We ran HSE on L12 Fe3Pt and found that its density of states within about 0.4 eV of the Fermi level is 0.632 states/eV per atom, its spin polarisation near the Fermi level is -73.61 % and its largest spin moment on one atom is 3.315 μB. Measurements on it find an ordered moment of 2.7 μB (for Fe).
We ran DD-PBE0 on FrInS2 (C2/c, no. 15) and found that its calculated band gap is 4.21 eV.
When Al2O6PbSn (Amm2, no. 38) is calculated with r²SCAN (remark: doubtful), the lattice constant c is 8.934 Å.
We ran HSE on F6NiZr (Fm-3m, no. 225) (under biaxial strain of -0.75% in the (001) plane) and found that its magnetic moment is 0.25 μB per atom.
We ran GGA-PBEsol on CuMg3Zn2 (Cmmm, no. 65) (keeping the Mg3Au2Cu lattice) and found that its density of states within about 0.2 eV of the Fermi level is 0.294 states/eV per atom.
When Hf2Se6Ti (R-3, no. 148) (biaxially strained by +3% in the (0001) plane, cell otherwise fixed) is calculated with vdW-DF3-opt1, the calculated band gap is 0.21 eV.
When BaPd (R-3m, no. 166) is calculated with PET-OMat-S (machine-learned potential) (remark: without LO-TO splitting), the highest zone-center phonon is 161 cm⁻¹.
When Ag4PdSr (P-6m2, no. 187) is calculated with vdW-DF-cx, the volume is 20.5 Å³ per atom.
We ran vdW-DF3-opt2 on AlBiF6 (R-3, no. 148) (remark: doubtful: it relaxed to a cell whose proportions differ from the given one's by over 8%) and found that its elastic constant C33 is 76.63 GPa, its elastic constant C44 is 44.39 GPa, its Poisson's ratio (Hill average) is 0.160, its longitudinal speed of sound in a polycrystal is 3.362 km/s, its transverse speed of sound in a polycrystal is 2.140 km/s and its elastic Debye temperature is 292.9 K.
We ran r2SCAN+D3(BJ) on BiO6Sr2Ta (C2/m, no. 12) (remark: doubtful: it includes the strain energy of another functional's geometry) and found that its formation energy is -2.80 eV per atom.
When InGa3Sb4 (Amm2) is calculated with r²SCAN (remark: without LO-TO splitting), the highest zone-center phonon is 212 cm⁻¹.
When AuHfIn (F-43m, no. 216) (under biaxial strain of +1% in the (001) plane) is calculated with GGA-PBEsol, the volume is 22.0 Å³ per atom.